{"compound": "Ge₅Pb₃C₆", "space_group": "No. 8", "method": "PET-MAD-S 1.6 (machine-learned potential)", "lowest zone-centre optic mode frequency (negative when imaginary) [cm⁻¹]": 22.47}
{"compound": "TaYO₄", "space_group": "No. 13", "system": "lattice parameters set to LaTaO₄ values", "method": "HSE06 hybrid DFT", "computed minimum direct energy gap [eV]": 5.863, "experiment": "unstrained TaYO4 (C2/c): optical gap 5.0 eV (single crystal, absorption edge from Tauc plots of polarized transmittance)"}
{"compound": "La2PtAl", "space_group": "Amm2", "method": "BEEF-vdW", "enthalpy of formation [eV per atom]": -0.74}
{"compound": "ZnMg₅O₆", "space_group": "No. 164", "system": "(0001) in-plane biaxial strain of +1.5%", "method": "revM11", "computed energy band gap [eV]": 11.32}
{"compound": "AgPt₇", "space_group": "No. 225", "method": "DFT-LDA", "remark": "doubtful: it includes the strain energy of another functional's geometry", "enthalpy of formation [eV per atom]": 0.01}
{"compound": "SrGe₂Br₅Cl", "space_group": "No. 8", "method": "DFT (PBEsol)", "enthalpy of formation [eV per atom]": -1.24}
{"compound": "Mo₂SnS₅Se", "space_group": "No. 8", "method": "rVV10", "compression modulus [GPa]": 41}
{"compound": "CdMg3S3Se", "space_group": "R3m", "method": "DFT (PBEsol)", "conduction-band effective mass [m_e]": 0.21}